At the r2SCAN+rVV10 level, O₃SnV (P4mm, #99) shows a maximum magnetic moment on an individual atom of 0.69 μ_B, a Js of 0.00 T and an E(lowest non-FM order) − E(FM) of -15.4 meV per magnetic atom.

According to r2SCAN+U, FeLiO₈W₂ (C2/c, #15) has a maximum magnetic moment on an individual atom of 4.01 μ_B, a Js of 0.00 T and an E(lowest non-FM order) − E(FM) of -9 meV per magnetic atom. In experiments on it, the ordered moment is 4.2 μB (for Fe, give or take 0.1, the amplitude of a nearly circular cycloid, at 5 K, by neutron diffraction, on a powder).

According to r²SCAN, CuSnF6 (P-1) (remark: the magnetic order is undecided) has a maximum magnetic moment on an individual atom of 0.80 μ_B and a Js of 0.11 T.

According to r²SCAN, GeMn₂N₄Zn (I4̄2m, #121) has a maximum magnetic moment on an individual atom of 3.34 μ_B, a Js of 1.00 T, a Fermi-level spin polarization magnitude of 100 % and an E(lowest non-FM order) − E(FM) of 13.8 meV per magnetic atom.

At the r²SCAN level, TiOF (P4/mmm) (remark: the magnetic order is undecided) shows a maximum magnetic moment on an individual atom of 0.22 μ_B, a Js of 0.00 T, a Fermi-level spin polarization magnitude of 0.0 % and an E(lowest non-FM order) − E(FM) of -2 meV per magnetic atom.

At the r²SCAN level, CaGa₄Mn₆Sn₂ (Amm2, #38) shows a maximum magnetic moment on an individual atom of 3.57 μ_B, a Js of 0.00 T, a Fermi-level spin polarization magnitude of 0.0 % and an E(lowest non-FM order) − E(FM) of -90 meV per magnetic atom.

According to r²SCAN, MnFeSb2 (P-3m1) (remark: the magnetic order is undecided) has a maximum magnetic moment on an individual atom of 3.87 μ_B, a Js of 0.92 T, a Fermi-level spin polarization magnitude of 61 % and an E(lowest non-FM order) − E(FM) of 3 meV per magnetic atom.

According to r²SCAN, Cl₃F₄KMo₂ (C2, #5) has a maximum magnetic moment on an individual atom of 1.25 μ_B, a Js of 0.00 T and an E(lowest non-FM order) − E(FM) of -156.6 meV per magnetic atom.

At the r2SCAN+U+rVV10 level, BrCl₂NiTl (I4/mcm, #140) shows a maximum magnetic moment on an individual atom of 1.63 μ_B, a Js of 0.00 T and an E(lowest non-FM order) − E(FM) of -119 meV per magnetic atom.

At the r2SCAN+U level, Cr₃F₇ (C2/m, #12) shows a maximum magnetic moment on an individual atom of 2.91 μ_B, a Js of 0.00 T and an E(lowest non-FM order) − E(FM) of -64.2 meV per magnetic atom.

According to PBE+U, tetragonal spinel nickel(II) chromite has a maximum magnetic moment on an individual atom of 2.48 μ_B, a Js of 0.62 T and an E(lowest non-FM order) − E(FM) of -42 meV per magnetic atom. Experiment gives it a saturation moment per atom of 0.04286 μB (distorted spinel, powder, magnetization). Experiment gives NiCr2O4 (Fddd) an ordered moment of 1.83 μB (for Ni, 2 K, neutron powder diffraction).

At the r²SCAN level, CrLi₂N₂ (Pna2₁, #33) shows a maximum magnetic moment on an individual atom of 1.67 μ_B, a Js of 0.47 T, a Fermi-level spin polarization magnitude of 100 % and an E(lowest non-FM order) − E(FM) of 53.6 meV per magnetic atom.

According to r²SCAN, FeIr (I41/amd) has a maximum magnetic moment on an individual atom of 3.05 μ_B, a Js of 0.00 T, a Fermi-level spin polarization magnitude of 0.0 % and an E(lowest non-FM order) − E(FM) of -62 meV per magnetic atom.

According to r²SCAN, Ca(O₂)₂ (calcium superoxide) (C2/m, #12) (remark: the magnetic order is undecided) has a maximum magnetic moment on an individual atom of 0.34 μ_B, a Js of 0.36 T, a Fermi-level spin polarization magnitude of 100 % and an E(lowest non-FM order) − E(FM) of 3 meV per magnetic atom.

According to r²SCAN, Cr3CP (Cmcm) has a maximum magnetic moment on an individual atom of 2.08 μ_B, a Js of 0.00 T, a Fermi-level spin polarization magnitude of 0.0 % and an E(lowest non-FM order) − E(FM) of -83 meV per magnetic atom.

According to r2SCAN+U, NiTiO₃ (nickel titanium trioxide) (C2, #5) has a maximum magnetic moment on an individual atom of 1.70 μ_B, a Js of 0.00 T and an E(lowest non-FM order) − E(FM) of -27.9 meV per magnetic atom. In experiments on NiTiO3 (R-3), the ordered moment is 2.25 μB (powder, for Ni, neutron diffraction) and the saturation moment per atom is 0.446 μB (in a saturating field, 1.5 K, pulsed-field magnetisation).